We ran r²SCAN with spin–orbit coupling on C7H4N2F2 in P-1, #2 and found that its valence-band spin splitting is 0.00 meV, its valence-band spin-splitting constant is 0.00 eV Å, its conduction band spin-splitting energy is 0.00 meV and its SOC-induced spin-splitting parameter α (conduction band) is 0.00 eV Å.
When ScPtGaAl in C2/m is calculated with r²SCAN, the elastic constant C46 is 2.2 GPa.
When Sr3Ga2Al3 in P6_3/mmc, #194 is calculated with r²SCAN, the nearest-neighbour bond length d(Ga–Al) is 2.69 Å and the nearest-neighbour bond length d(Sr–Ga) is 3.25 Å.
When Cs2TlFeO4 in I-4, #82 is calculated with r²SCAN+U, the m_n* parallel to the (001) plane is 0.64 m₀ and the electron mass parallel to the c-axis is 2.0 m₀.
When SrRhSn4 in Cmcm, #63 is calculated with r²SCAN, the Bader partial charge averaged over Sr sites is 1.36 e, the Bader partial charge averaged over Rh sites is -1.02 e and the Bader partial charge averaged over Sn sites is -0.08 e.
When BaCoO3 in Cmcm, #63 is calculated with r²SCAN+U, the volume is 15.1 Å³/atom. Experiment gives BaCoO3 (P-6m2) a volume of 13.11 Å³/atom (diffraction).
We ran r²SCAN on Mn2Au3Zn in Cmmm and found that its volume is 16.2 Å³/atom.
We ran r²SCAN+U+rVV10 on MoOF in C2/m, #12 and found that its convex hull distance ΔE_hull is 194 meV per atom and its crystal density is 5.73 g/cm^3.
We ran r²SCAN with spin–orbit coupling on NbRhGe in F-43m, #216 and found that its valence-band spin splitting is 29 meV, its conduction band spin-splitting energy is 0.00 meV and its SOC-induced spin-splitting parameter α (conduction band) is 0.05 eV Å.
We ran r²SCAN on HfCoAs2 in P4/nmm, #129 and found that its net magnetic moment μ is 0.26 μB per atom.
We ran r²SCAN on Ba2GdTaO6 in C2/m, #12 and found that its Curie temperature is 0.43 K, its magnetic transition temperature (MFA) is 0.57 K, its Curie–Weiss temperature is 0.57 K, its bandwidth of the spin-wave dispersion is 0.068 meV, its spin-wave stiffness is 0.21 meV Å² and its exchange stiffness parameter is 0.00 pJ/m.
When Rb3YNp2S6 in C2/m is calculated with r²SCAN+rVV10, the principal component of the electric field gradient at the yttrium site is 2.06 ×10²¹ V/m² and the (V_xx − V_yy)/V_zz at the Y site is 0.02.
When CaIrGaAl in Cmc2_1, #36 is calculated with r²SCAN, the magnitude of e²qQ/h at the Ga site is 38.1 MHz, the position of the highest-frequency peak in the gallium NQR spectrum is 19.1 MHz, the principal component of the electric field gradient at the aluminum site is 3.76 ×10²¹ V/m², the (V_xx − V_yy)/V_zz at the Al site is 0.03, the magnitude of e²qQ/h at the Al site is 13.3 MHz and the position of the highest-frequency peak in the aluminum NQR spectrum is 4.00 MHz.
When Li4CuO3 in Cc, #9 is calculated with r²SCAN, the calculated energy gap is 1.15 eV.
We ran r²SCAN+U on KLuFeO3 in Cmcm, #63 and found that its hole effective mass along [100] is 7.9 m₀.
We ran HSE on Rh3S4 in Fd-3m, #227 and found that its calculated energy gap is 0.56 eV.
We ran r²SCAN on Nd2AlGe6 in C2/m, #12 and found that its principal component of the electric field gradient at the aluminum site is -1.22 ×10²¹ V/m², its (V_xx − V_yy)/V_zz at the Al site is 0.80, its magnitude of e²qQ/h at the Al site is 4.33 MHz and its position of the highest-frequency peak in the aluminum NQR spectrum is 1.18 MHz.
We ran r²SCAN on MgCrSn4 in I4/mcm, #140 (remark: metallic, and in good metals electrons carry most of the heat) and found that its bulk/shear modulus ratio is 1.97, its longitudinal wave velocity is 3.64 km s⁻¹, its transverse speed of sound is 2.00 km s⁻¹, its v_m is 2.23 km s⁻¹, its θ_D is 233 K and its minimum phonon thermal conductivity is 0.52 W/m-K.
When BaCa2Au9 in R-3m, #166 is calculated with r²SCAN, the volume-normalized absorption cross section of a small nanosphere in water (400–700 nm) is 32 μm²/μm³ and the volume-normalized absorption cross section of a small nanosphere in water (700–1350 nm) is 3.9 μm²/μm³.
We ran r²SCAN on ZrIrGa in P-62m, #189 and found that its volume-normalized absorption cross section of a small nanosphere in water (400–700 nm) is 9.3 μm²/μm³ and its volume-normalized absorption cross section of a small nanosphere in water (700–1350 nm) is 6.7 μm²/μm³.
We ran r²SCAN+U+rVV10 on RbBa2CrBr8 in P2/m and found that its splitting between the top valence band and the next same-spin band is 0.15 eV.
When SiSeBr in P2/m, #10 is calculated with r²SCAN+rVV10, the convex hull distance ΔE_hull is 25 meV per atom, the E_coh is 3.60 eV per atom and the crystal density is 3.61 g/cm^3.
When Ba3NbO6 in P1, #1 is calculated with r²SCAN, the bulk/shear modulus ratio is 2.86, the longitudinal wave velocity is 4.63 km s⁻¹, the transverse speed of sound is 2.26 km s⁻¹, the v_m is 2.54 km s⁻¹, the θ_D is 291 K and the minimum phonon thermal conductivity is 0.76 W/m-K.
We ran r²SCAN on NaCaBiF6 in P3, #143 and found that its mean Bader atomic volume of sodium is 8.5 Å³, its mean Bader atomic volume of calcium is 11.2 Å³, its mean Bader atomic volume of bismuth is 15.1 Å³ and its mean Bader atomic volume of fluorine is 13.4 Å³.